DFT results

At the DD-r2SCANH level, V$_\text{P}^{0}$ in trigonal CaBaLi$_2$P$_2$ (P$\bar{3}$m1) (54-atom cell) shows a largest spin moment on one atom of 0.070 μB.

At the r2SCAN level, perovskite MnLuO$_3$ shows a largest spin moment on one atom of 3.441 μB. As measured, it has an ordered moment of 3.37 μB (for Mn, 8 K, neutron powder diffraction).

According to HSE06, a (100)-oriented dittmarite-type KH2NiPO5 surface (8.3 Å film) has a largest spin moment on one atom of 1.762 μB.

At the r2SCAN level, a (11$\bar{2}$0)-oriented hexagonal CrN$_2$ surface (P$\bar{6}$m2) (6.7 Å film) (remark: doubtful) shows a largest spin moment on one atom of 2.447 μB.

At the EV93 level, rhombohedral HoOF shows a largest spin moment on one atom of 3.852 μB.

According to OFR2, rhombohedral RuLaBa$_2$O$_6$ (R$\bar{3}$) (remark: not the ground state) has a largest spin moment on one atom of 1.975 μB. When RuLaBa2O6 (P-1) is measured, the ordered moment is 1.96 μB (powder, for Ru, neutron diffraction).

At the LAK level, Cr$_\text{V}$ in cubic VMg$_3$O$_4$ (Pm$\bar{3}$m) (1 in 4) (remark: doubtful: the run may have ended in a false, metastable or unconverged electronic or spin state) shows a largest spin moment on one atom of 2.583 μB.

According to AM05, a (100)-oriented tetragonal NbMnO$_4$ surface (I$\bar{4}$m2) (3.9 Å film) has a largest spin moment on one atom of 3.603 μB.

According to vdW-DF2, sanguite (CuKCl$_3$) (remark: not the ground state) has a largest spin moment on one atom of 0.492 μB.

According to rVV10, S$_\text{I}$ in rhombohedral CaI$_2$ (R$\bar{3}$m) (1 in 24) (remark: doubtful: differences from other cells or methods may come from unequal k-meshes, smearings or other settings) has a largest spin moment on one atom of 0.565 μB.

According to v2-sregTM, a (001)-oriented monoclinic TaTiO$_4$ surface (P2/c) (10.0 Å film) has a largest spin moment on one atom of 0.873 μB.

According to MS-PBEl, orthorhombic H$_6$CoN$_2$Cl$_2$ (Imma) has a largest spin moment on one atom of 0.928 μB.

According to r2SCAN+D3(BJ), CaV2O5 (P21/m) has a largest spin moment on one atom of 0.765 μB.

At the r2SCAN level, Cr substituting for Cu in a sheet of CuGeO3 (1 in 6) (remark: doubtful: differences from other cells or methods may come from unequal k-meshes, smearings or other settings) shows a largest spin moment on one atom of 2.514 μB.

At the HISS level, a (001)-oriented cubic TiMnF$_6$ surface (Fm$\bar{3}$m) (15.8 Å film) shows a largest spin moment on one atom of 4.471 μB.

At the r2SCAN level, NaCuZr2F11 (P-1) shows a largest spin moment on one atom of 0.813 μB.

At the HSEsol level, a 2D form of monoclinic VTeSe$_4$ (C2/m) (3 layers) shows a largest spin moment on one atom of 1.745 μB.

At the HSE06 level, a (001)-oriented tetragonal Ag$_8$Cr surface (I4/mmm) (8.1 Å film) shows a largest spin moment on one atom of 4.411 μB.

At the BEEF-vdW level, zircon VGdO$_4$ shows a largest spin moment on one atom of 6.759 μB.

According to r2SCAN, Te$_\text{Cl}$ (site 1 of 2) in triclinic CaHCl$_2$ (P$\bar{1}$) (1 in 20) (remark: doubtful: two programs disagree under PBEsol) has a largest spin moment on one atom of 0.670 μB.

At the r2SCAN+D3(BJ) level, the (100) surface of Cs4RuO4 (I4/m) (12.8 Å film) (remark: not the ground state) shows a largest spin moment on one atom of 1.142 μB.

According to HSE06, Rh$_\text{Sn}$ in NaCl-type SnTe (1 in 16) has a largest spin moment on one atom of 0.589 μB.

According to PBEsol, V$_\text{Mn}^{0}$ in orthorhombic MnGeO$_3$ (Cmcm) (30-atom cell) (remark: not the ground state) has a largest spin moment on one atom of 4.202 μB.

According to HSE06+D3(BJ), S$_\text{Cl}$ in rhombohedral YOCl (1 in 8) (remark: doubtful: differences from other cells or methods may come from unequal k-meshes, smearings or other settings) has a largest spin moment on one atom of 0.731 μB.

At the r2SCAN level, rhombohedral CoFeLa$_2$O$_6$ (R$\bar{3}$) shows a largest spin moment on one atom of 3.880 μB.

According to PBEsol+D3(BJ), SrCuF4 (I4/mcm) has a largest spin moment on one atom of 0.704 μB.

At the PBEsol level, tetragonal Mo$_2$VTiO$_{10}$ (P4) shows a largest spin moment on one atom of 0.765 μB.

According to HSE06, a (100)-oriented tetragonal NiIr$_2$O$_6$ surface (P4$_2$/mnm) (6.6 Å film) (remark: doubtful) has a largest spin moment on one atom of 1.654 μB.

According to r2SCAN+rVV10, orthorhombic AlGaMnO$_4$ (Cmcm) (remark: not the ground state) has a largest spin moment on one atom of 4.405 μB.

According to PBEsol, V$_\text{In}^{0}$ in trigonal Al$_3$Ga$_2$InP$_6$ (P3m1) (48-atom cell) has a largest spin moment on one atom of 0.309 μB.

According to PBEsol, a (11$\bar{2}$0)-oriented trigonal Ni$_2$SrF$_6$ surface (P$\bar{3}$1m) (5.2 Å film) has a largest spin moment on one atom of 1.616 μB.

According to HSE06, tetragonal MnMgCs$_2$F$_6$ (P4/mmm) has a largest spin moment on one atom of 4.294 μB.